DFT results

Sr5Ta4O15 in P-3c1
functional: DD-RSH-CAM with spin-orbit coupling
computed band gap: 6.08 eV
experiment: Sr5Ta4O15 (P-3m1): band gap = 4.51 eV (powder, optical absorption)

BaCuInF7 in C2/c, (110) surface
functional: r2SCAN
surface energy: 0.56 J/m²

CoCe2Si2 in C2/m, No. 12
functional: r2SCAN
volume: 20.1 Å³ per atom

V3KO7 in C2/m, No. 12
functional: r2SCAN
bulk modulus: 73 GPa

IrFe in Pm-3m, No. 221
functional: r2SCAN+DMFT at 600 K with a fixed double counting, paramagnetic, with an assumed rate for phonons
resistivity at 600 K by DMFT: 55 μΩ cm
Seebeck coefficient at 600 K by DMFT: 0.6 μV/K

chalcopyrite CuBSe2
functional: r2SCAN
volume: 16.9 Å³ per atom

AlZnSbTe in Pca21, No. 29
functional: HSE06
computed least direct gap: 2.00 eV

TbCu2In in Fm-3m, (110) surface
functional: PBEsol
work function: 3.58 eV